Computed values

With GGA-PBEsol, we obtain for TiNi2Si (P6_3/mmc) (remark: without LO-TO splitting) a top zone-centre optical mode of 400 cm⁻¹.
Calculations on V2IrCu (P4/mmm) with GGA-PBEsol yield an elastic Debye temperature θD of 391.2 K.
With OFR2, we obtain for ZnGePAs (R3m) (at 2 GPa) a cell volume per atom of 20.6 Å³/atom.
Calculations on ordered Cs0.5K0.5CdAs0.25P0.75 (Cm) (at 0.5 GPa) with r²SCAN yield a cell volume per atom of 30.2 Å³/atom.
With DFT-LDA, we obtain for Ca2Pd (I4/mcm) a near-Fermi-level density of states (DOS, window half-width ≈ 0.2 eV) of 0.564 states/eV per atom.
Calculations on VCu (Pmma) (in the VPt lattice) with vdW-DF3-opt2 yield a near-Fermi-level density of states (DOS, window half-width ≈ 0.2 eV) of 1.072 states/eV per atom and a Fermi velocity averaged over the Fermi surface of 2.694 10⁵ m/s.
With SevenNet-0 (machine-learned potential), we obtain for Rb2CdF4 (I4/mmm) (+0.8% biaxial strain parallel to (001)) a cell volume per atom of 20.7 Å³/atom.
Calculations on LiAuH2 (R-3m) (-3% uniaxial deformation along [11-20]) with MACE-MPA-0 (machine-learned potential) yield a cell volume per atom of 11.0 Å³/atom.
Calculations on Cu2ZnSiS4 (Pmn2_1) (at 2.5 GPa) with DSH yield a theoretical direct gap Eg,dir of 3.366 eV. Experimentally, Cu2ZnSiS4 (wurtz-stannite, Pmn21) at ambient pressure has a smallest direct gap of 3.32 eV (300 K).
With PET-OMat-S (machine-learned potential), we obtain for MgHfZn6 (P4/mmm) a formation energy from the elements of -0.11 eV per atom.
With DFT-LDA, we obtain for HgHCl (P1) a hole effective mass mh* harmonically averaged over directions of 1.536 m0.
Calculations on ordered HgAs1.25P0.75 (P1) with HISS yield a theoretical electronic band gap of 1.65 eV.
Calculations on In3GaSe2S2 (R3m) with optB88-vdW yield a cell volume per atom of 27.6 Å³/atom.
With PET-OMat-S (machine-learned potential), we obtain for Ti5Pt3 (P-4m2) a frequency of the lowest Γ-point optical mode (negative values denote imaginary frequencies) of 88.38 cm⁻¹.
With GGA-PBEsol, we obtain for reidite (ZrSiO4) (I4_1/a) (+1.6% biaxial strain parallel to (001)) a cell volume per atom of 9.9 Å³/atom. In experiments on unstrained ZrSiO4 (I41/a), the volume is 10.09 Å³/atom (diffraction).
With GGA-PBEsol, we obtain for Pt (P6_3/mmc) a polycrystalline longitudinal elastic wave velocity vl of 4.174 km s⁻¹, a speed of sound (shear waves, polycrystal) of 1.740 km s⁻¹ and an elastic Debye temperature θD of 237.3 K. In experiments on Pt (Fm-3m), the longitudinal speed of sound is 4.08 km/s (polycrystal) and the Debye temperature is 237 K (compiled low-temperature limit). In experiments on Pt (phase not stated), the transverse speed of sound is 1.67 km/s (from measured elastic properties).
With PET-OMat-S (machine-learned potential), we obtain for PtRu (R-3m) a cell volume per atom of 14.6 Å³/atom.
With r2SCAN+rVV10, we obtain for CoSiSO2 (Pmc21) (at 4 GPa) a max. atomic spin moment ms of 1.003 μB.
Calculations on KNaTeBr2Cl4 (C2) with DFT-LDA (remark: doubtful: it includes the strain energy of another functional's geometry) yield an energy of mixing ΔE_mix (reference states: KNaTeBr6 and KNaTeCl6, both in space group P312) of -1.475 meV/atom.
With GGA-PBEsol, we obtain for BeZn4S3Te2 (R3m) a cell volume per atom of 21.5 Å³/atom.
Calculations on GaAlS2Se (Cm) (-0.5% biaxial strain parallel to (100)) with rVV10 yield a theoretical electronic band gap of 1.55 eV.
Calculations on WV4C5 (P-6m2) with MACE-MPA-0 (machine-learned potential) yield an elastic stiffness constant C44 of 99.83 GPa, a polycrystalline Poisson's ratio ν (Hill average) of 0.318, a polycrystalline longitudinal elastic wave velocity vl of 8.386 km s⁻¹, a speed of sound (shear waves, polycrystal) of 4.331 km s⁻¹ and an elastic Debye temperature θD of 678.9 K.
With SevenNet-0 (machine-learned potential), we obtain for LiTcF6 (Fm-3m) a polycrystalline longitudinal elastic wave velocity vl of 3.483 km s⁻¹, a speed of sound (shear waves, polycrystal) of 1.426 km s⁻¹ and an elastic Debye temperature θD of 194.0 K.
Calculations on Cu2Sb-type MnAlGe (+2% biaxial strain parallel to (110)) with PBEsol+DMFT yield a maximum PM-phase persistent d-shell moment of 2.287 μB and a max. instantaneous d moment of 2.804 μB.